{"formula": "WRu₂Zn", "sg": "Fm3̄m, #225", "xc": "revTPSS", "volume [Å³/atom]": 14.0}
{"formula": "SrSn2Te3", "sg": "P-3m1", "xc": "MACE-MPA-0 (machine-learned potential)", "volume [Å³/atom]": 34.9}
{"formula": "Sr2TlGa3P4", "sg": "Cm", "xc": "r²SCAN", "remark": "doubtful: the gap is so narrow that the bands may be inverted", "hole mass (harmonic mean over directions) [m_e]": 0.112}
{"formula": "Ta₃AlC₂ MAX phase", "case": "+1.5% strain applied along the [11̄00] axis", "xc": "r2SCAN+SOC", "volume [Å³/atom]": 13.3, "experiment": "unstrained Ta3AlC2 (P63/mmc): volume = 13.18 Å³/atom (293 K, diffraction)"}
{"formula": "AuInTe₂", "sg": "I4̄2d, #122", "xc": "r2SCAN+D3(BJ)", "remark": "doubtful: it includes the strain energy of another functional's geometry", "formation energy [eV/atom]": -0.27}
{"formula": "TaNi₂Sn", "sg": "Fm3̄m, #225", "xc": "PBEsol+SOC", "density of states within about 0.2 eV of the Fermi level [states/eV per atom]": 0.492}
{"formula": "ZnAlAsO", "sg": "Pca2₁, #29", "xc": "r2SCAN+D3(BJ)", "hole mass (harmonic mean over directions) [m_e]": 0.666}
{"formula": "LaSc2Ga3", "sg": "P4/mmm", "case": "+1.6% biaxial strain in the (001) plane, other dimensions held", "xc": "HSE06", "lowest optical phonon at the zone centre (negative if imaginary) [cm⁻¹]": 72.32}
{"formula": "iron monoboride", "sg": "Cmcm, #63", "case": "(001)-plane biaxial strain: -1.2%", "xc": "r²SCAN", "lowest optical phonon at the zone centre (negative if imaginary) [cm⁻¹]": 260.7}
{"formula": "pentacopper silicide", "sg": "P6̄2m, #189", "xc": "SOGGA11", "density of states within about 0.2 eV of the Fermi level [states/eV per atom]": 0.353}
{"formula": "Sn₂As₂Te₅", "sg": "P3̄m1, #164", "case": "+2% (0001) biaxial strain, out-of-plane dimension fixed", "xc": "LDA", "lowest optical phonon at the zone centre (negative if imaginary) [cm⁻¹]": -33.16}
{"formula": "HfSi₃CGe₃", "sg": "R3m, #160", "xc": "PBEsol", "volume [Å³/atom]": 19.5}